Computed values

LiVF$_{3}$ [R$\bar{3}$, #148], -3% biaxial strain in the (0001) plane
functional: GGA-PBEsol
lattice strain Δd/d$_{0}$ of the (0001) planes: 2.238 %

In$_{2}$B$_{3}$N$_{3}$As$_{2}$ [R3m, #160], at 3 GPa
functional: r²SCAN+rVV10
(V − V$_{0}$)/V$_{0}$: -3.326 %

In$_{2}$AlGaP$_{3}$As [Pmm2, #25]
functional: r²SCAN
average volume per atom: 23.5 Å³/atom

Bi$_{2}$O$_{2}$Se [I4/mmm, #139], +4.5% uniaxial strain along [001]
functional: GGA-PBEsol
a: 3.843 Å
c-axis length: 12.70 Å
ρ$_{calc}$: 9.367 g/cm^3
mean nearest-neighbor separation: 2.517 Å
shortest Se–neighbor distance in the first coordination shell: 3.300 Å
maximum first-shell bond length around selenium: 3.843 Å
measured: unstrained Bi2O2Se (tetragonal layered, I4/mmm): a = 3.88, c = 12.16 Å

PbSnS$_{2}$ [Pmc2$_{1}$, #26]
functional: LDA
theoretical band gap: 0.73 eV
measured: PbSnS2 (Pnma): optical gap 1.05 eV

BiSbSe$_{2}$Te, sheet, +2% biaxial strain in its plane
functional: optB86b-vdW
E$_{vac}$ − E$_{VBM}$: 5.89 eV

PaN [P63mc]
functional: revTPSS
average volume per atom: 18.1 Å³/atom

ordered Ta$_{0.5}$Nb$_{0.5}$P [Imm2, #44]
functional: WC
E$_{f}$: -1.05 eV per atom

ordered Sb$_{2}$Se$_{1.5}$Te$_{1.5}$, sheet
functional: HSE06@PBE
theoretical band gap: 0.94 eV

CaNi$_{4}$S$_{8}$ [R$\bar{3}$m, #166]
functional: LDA
remark: not the ground state
density of electronic states g(E) within roughly 0.4 eV on either side of the Fermi level: 0.609 states/eV per atom
largest single-site spin moment (m$_{max}$): 0.000 Bohr magnetons

Hf$_{3}$Nb$_{3}$CrN$_{7}$ [Cm, #8]
functional: GGA-PBE
remark: doubtful: it includes the strain energy of another functional's geometry
E$_{f}$: -1.38 eV per atom

NiCo$_{3}$Si$_{8}$ [Cmmm, #65], +1.6% biaxial strain in the (010) plane
functional: CHGNet 0.3.0 (machine-learned potential)
average volume per atom: 13.0 Å³/atom

K$_{2}$TaNbO$_{6}$ [P4/mmm, #123], +2.4% uniaxial strain along [001]
functional: r²SCAN
energy difference ΔE with respect to the unstrained lattice: 8.782 meV atom⁻¹
applied uniaxial stress (σ > 0 for tension): 8.872 GPa

Fe$_{2}$NiSn [Ama2, #40]
functional: PET-OMat-S (machine-learned potential)
remark: without LO-TO splitting
highest phonon wavenumber at q = 0 (without LO–TO splitting): 267 1/cm

ordered GaTe$_{0.25}$Se$_{0.75}$ [P3m1, #156], -1% biaxial strain in the (0001) plane
functional: PBE+D3(BJ)
lattice strain Δd/d$_{0}$ of the (0001) planes: 0.529 %

Hf2N [P42/mnm]
functional: GGA-PBEsol
density of electronic states g(E) within roughly 0.2 eV on either side of the Fermi level: 0.406 states/eV per atom